DFT results

| formula | space group | case | functional | remark | result | observed |
|---|---|---|---|---|---|---|
| tetragonal LuPd$_2$Si$_2$ | I4/mmm | - | RPBE | - | cell length a 4.1424 angstrom; unit-cell edge length c 10.0346 angstrom | - |
| Heusler LiAg$_2$In | - | - | RPBE | - | cell length a 6.7443 angstrom | a = 6.57 Å (290 K, X-ray powder diffraction) |
| scandium-doped zinc blende GaN, 58.3 at.% on the cation sublattice | - | stress-free, one quasi-random Sc28Ga20N48 cell | r²SCAN+rVV10 | - | cell length a 4.709 angstrom | - |
| vacancy-compensated Ge-doped rocksalt GaN (Ge on 12.5% and vacancies on 4.17% of all cation sites) | - | stress-free, one quasi-random Ga40Ge6N48 cell | DFT (LDA) | not checked against measurements | cell length a 4.186 angstrom | - |
| polar orthorhombic (Pca21) ZrO2 with uncompensated vacancies on 1.56% of the O sites | - | (001) film at 0% biaxial strain, Zr32O63 cell | DFT-PBEsol | not checked against measurements | cell length a 5.255 angstrom; lattice constant b 5.051 angstrom; unit-cell edge c 5.061 angstrom | - |
| perovskite (SrTiO$_3$)_8 containing 1 Sr-site La and 1 Ti-site Al | - | one quasi-random cell, stress-free, space group P1, pseudocubic axes a ≤ b ≤ c | r²SCAN+rVV10 | not checked against measurements | a-axis length 3.877 angstrom; lattice parameter b 3.884 angstrom; cell parameter along the c axis 3.884 angstrom; V/f.u. 58.48 Å^3; average cation–anion–cation bond angle between linked octahedra 171.6 degrees; maximum lattice angle deviation from 90° 0.1 degrees | - |
| wurtzite Al0.75Sc0.25N with Hf on 4.17% of the cation sites and C on 4.17% of the anion sites | - | stress-free, one quasi-random Al34Sc12Hf2C2N46 cell | DFT (LDA) | not checked against measurements | cell length a 3.239 angstrom; unit-cell edge c 4.912 angstrom | - |
| dysprosium-doped zinc blende GaN, 33.3 at.% on the cation sublattice | - | stress-free, one quasi-random Ga32Dy16N48 cell | DFT (LDA) | not checked against measurements | cell length a 4.693 angstrom | - |
| polar orthorhombic (Pca21) Hf0.5Zr0.5O2 with Zn on 3.12% of the cation sites and compensating vacancies on 1.56% of the O sites | - | (001) film at 0% biaxial strain, one quasi-random Zr16Hf15ZnO63 cell | r²SCAN+rVV10 | not checked against measurements | cell length a 5.243 angstrom; lattice constant b 5.038 angstrom; unit-cell edge c 5.076 angstrom | - |
| B19 MoRh | Pmma | axes b < a < c | DFT-PBEsol | the lattice has imaginary phonons at 295 K in one or more functionals | cell length a 4.384 angstrom; lattice parameter b 2.722 angstrom; unit-cell edge length c 4.777 angstrom | - |
| Ti-doped polar orthorhombic Hf$_{0.5}$Zr$_{0.5}$O$_2$ (Pca2₁) with Ti on 18.8% of cation sites | - | stress-free, one quasi-random Hf13Zr13Ti6O64 cell | r²SCAN+rVV10 | not checked against measurements | cell length a 5.237 angstrom; lattice constant b 4.977 angstrom; unit-cell edge c 5.022 angstrom | - |
| CaHfO$_3$ crystallized in a perovskite lattice | - | stress-free, space group Pnma, pseudocubic axes a ≤ b ≤ c | r²SCAN+rVV10 | - | a-axis length 3.971 angstrom; lattice parameter b 3.980 angstrom; cell parameter along the c axis 3.980 angstrom; V/f.u. 62.87 Å^3 | - |
| planar-constrained hexagonal h-ZnO with 41.7% of the cations replaced by Mg | - | stress-free, one quasi-random Zn28Mg20O48 cell | DFT (r2SCAN) | not checked against measurements | cell length a 3.454 angstrom; unit-cell edge c 4.323 angstrom | - |
| orthorhombic Re$_3$Ge$_7$ | Cmcm | axes a < b < c | DFT (r2SCAN) | - | cell length a 3.251 angstrom; lattice parameter b 9.022 angstrom; unit-cell edge length c 22.002 angstrom | a = 3.226, b = 9.044, c = 21.96 Å (orthorhombic Re3Ge7 type, 300 K, powder XRD refinement, on the paper's own axes) |
| AlN (wurtzite), Mg content 16.7% and Hf content 16.7% of cation sites | - | stress-free, one quasi-random Al32Mg8Hf8N48 cell | DFT-PBEsol | not checked against measurements | cell length a 3.244 angstrom; unit-cell edge c 5.033 angstrom | - |
| rutile TiO2 with 1 Ge for Ti in 8 formula units | - | (110) film at 0% biaxial strain, space group C2/m, the ideal rutile cell's axes a ≤ b | DFT-PBEsol | not checked against measurements; for one orientation of the dopants | a-axis length 4.576 angstrom; lattice parameter b 4.576 angstrom; cell parameter along the c axis 2.936 angstrom; V/f.u. 30.74 Å^3; maximum lattice angle deviation from 90° 0.3 degrees | - |